{"formula": "AcCsSeTe", "sg": "R3m", "case": "uniaxial strain ε = -0.8% along [0001]", "xc": "PET-OMat-S (machine-learned potential)", "volume [Å³ per atom]": 42.8}
{"formula": "Ta2WSi6", "sg": "C222", "xc": "r2SCAN meta-GGA", "volume [Å³ per atom]": 14.0}
{"formula": "ZrSi", "sg": "Fm-3m", "measured": "ZrSi (Cmcm): volume 17.49 Å³/atom (diffraction)", "xc": "MS2", "volume [Å³ per atom]": 19.5}
{"formula": "SnTiS2Se2", "sg": "P1", "xc": "DFT-LDA", "remark": "doubtful", "volume [Å³ per atom]": 21.3}
{"formula": "ordered Mg0.5Cd0.25Zn0.25O", "sg": "R-3m", "case": "external pressure of 10 GPa", "xc": "N12", "volume [Å³ per atom]": 9.6}
{"formula": "Ca3Cd2Se4Te", "sg": "Cm", "xc": "SevenNet-l3i5 (machine-learned potential)", "volume [Å³ per atom]": 26.8}
{"formula": "ordered AlSe0.5S0.5", "sg": "Pmn2_1", "xc": "r2SCAN meta-GGA", "volume [Å³ per atom]": 24.9}
{"formula": "BiCa2Au2Sb", "sg": "P-4m2", "xc": "HSE06 hybrid DFT", "volume [Å³ per atom]": 26.7}
{"formula": "Co2MoNb2Ta", "sg": "Fmm2", "xc": "r2SCAN+rVV10", "volume [Å³ per atom]": 14.8}
{"formula": "K2Te", "sg": "P4/nmm", "measured": "K2Te (Fm-3m): volume 46.50 Å³/atom (diffraction)", "xc": "SG4", "volume [Å³ per atom]": 41.1}
{"formula": "IrNaK2H6", "sg": "Fm-3m", "case": "(110) biaxial strain, ε = +0.8%", "xc": "PET-MAD-S 1.6 (machine-learned potential)", "volume [Å³ per atom]": 13.2}
{"formula": "SnIn2AgAu2", "sg": "P-4m2", "xc": "DFT (PBEsol)", "volume [Å³ per atom]": 22.6}
{"formula": "ordered AlCuSTe0.5Se0.5", "sg": "Cm", "xc": "GAM", "volume [Å³ per atom]": 21.7}
{"formula": "ordered Cd0.2Zn0.8Te", "sg": "P3m1", "case": "(0001) biaxial strain, ε = +1%", "xc": "bond-order (force field)", "volume [Å³ per atom]": 29.0}
{"formula": "ordered RbAuSe0.5Te0.25S0.25", "sg": "Imm2", "xc": "DFT (PBEsol)", "volume [Å³ per atom]": 32.6}
{"formula": "ScBrI2", "sg": "P2_1/m", "xc": "r2SCAN meta-GGA", "volume [Å³ per atom]": 41.5}